Calculated properties

## MnB2 (P6/mmm), +2.4% uniaxial strain along [0001], other dimensions held
PBEsol+DMFT results
computed Eg: 0.0 eV
observed: unstrained MnB2 (P6/mmm): band gap = 0 eV (a metal, no gap)

## In2GaBP4 (P1, #1)
r2SCAN meta-GGA results
mean atomic volume: 20 Å^3/atom

## RhNiSi3Ge (Pm, #6)
PET-OMat-S (machine-learned potential) results
enthalpy of formation: -0.4 eV per atom

## ScFeC2 (Amm2, #38), -0.8% isotropic strain within the (001) plane
HSE06 hybrid DFT results
average DOS within approximately ±0.2 eV of the Fermi level: 0.260 states/eV per atom
spin polarization near the Fermi level: -46.24 %
maximum spin magnetic moment on a single atom: 1.990 Bohr magnetons

## MnFe3CoNi (Pm, #6), in the MnFe3PdNi lattice
DFT-LDA results
net spin moment: 1.8 μB/atom

## RuPb2 (P4/mmm, #123)
DFT-LDA results
enthalpy of formation: 0.3 eV per atom

## Nb4W2CoNi (R-3m, #166), +1% isotropic strain within the (0001) plane
MACE-MPA-0 (machine-learned potential) results
mean atomic volume: 16 Å^3/atom

## In2GaAlO6 (Cm, #8), +1% (010) biaxial strain, out-of-plane dimension fixed
PBE0@PBE results
computed smallest direct gap: 4.127 eV

## SnGe12Si (R3m, #160)
r2SCAN meta-GGA results
cell length a: 4.048 angstrom
lattice parameter c: 69.40 angstrom
mass per unit volume: 5.152 g/cc
average nearest-neighbor distance: 2.457 angstrom
d_min(Ge–first shell): 2.404 angstrom
largest Ge–ligand distance in the first coordination shell: 2.642 angstrom

## SeO2 (selenium dioxide) (P2_12_12_1, #19), at a pressure of 1 GPa
r²SCAN+D3(BJ) results
mean atomic volume: 14 Å^3/atom
observed: SeO2 (P42/mbc) at ambient pressure: volume = 14.65 Å³/atom (173 K, diffraction)

## FeIr3 (Pm-3m, #221), -1.6% [001] uniaxial strain
BEEF-vdW results
average DOS within approximately ±0.4 eV of the Fermi level: 1.107 states/eV per atom
maximum spin magnetic moment on a single atom: 2.695 Bohr magnetons
strain energy: 3.617 meV atom⁻¹
uniaxial normal stress (compression negative): -5.000 GPa

## Cs2InBiI6 (Fm-3m, #225), -3% isotropic strain within the (111) plane
GW (G0W0 from r²SCAN) results
computed Eg: 1.3 eV

## TaCoIr (P6_3/mmc, #194)
GGA-PBEsol results
bulk elastic modulus: 303 GPa

## TiBiO3 (Pm-3m, #221)
GGA-PBEsol results
average DOS within approximately ±0.2 eV of the Fermi level: 0.478 states/eV per atom
G_VRH: 46.91 GPa
Hill-averaged Young's modulus: 130.2 GPa
second-order elastic constant C11: 308.1 GPa
second-order elastic constant C12: 136.6 GPa
second-order elastic constant C44: 30.57 GPa

## La2Rh4FeP3 (P-4m2)
HSE03 results
average DOS within approximately ±0.2 eV of the Fermi level: 0.350 states/eV per atom
spin polarization near the Fermi level: -30.81 %
maximum spin magnetic moment on a single atom: 3.290 Bohr magnetons

## La2Hf2SiO9 (C2/m, #12)
GGA-PBEsol results
effective mass of electrons: 1.12 m_0